DFT results

[PBE0] cubic KTaO3, +1% biaxial strain in the (001) plane: computed VBM–CBM gap = 4.10 eV; vs observed: unstrained KTaO3 (cubic perovskite, Pm-3m): band gap = 3.62 eV (286 K, second of two analyses of same data, Faraday effect)
[GFN1-xTB (tight binding)] WZ InAs, -1% uniaxial strain along [1-100] (remark: without LO-TO splitting): ω_max(Γ) = 233 cm⁻¹; vs observed: InAs (P63mc): highest zone-centre phonon = 217.2 cm⁻¹ (nanostructure, 78 K, Raman scattering)
[PET-OMat-S (machine-learned potential)] Mn2 Pd5 Pt1 (space group P4/mmm, no. 123): G_VRH = 52.76 GPa, E_VRH = 141.3 GPa, elastic stiffness constant C11 = 181.9 GPa, elastic stiffness constant C12 = 128.3 GPa, elastic stiffness constant C13 = 128.5 GPa, elastic stiffness constant C33 = 181.7 GPa
[GFN1-xTB (tight binding)] ordered MoS0.25Se1.75 (space group P3m1, no. 156), +2% biaxial strain in the (0001) plane, other dimensions held: hole effective mass (harmonic mean over directions) = 2.072 m_0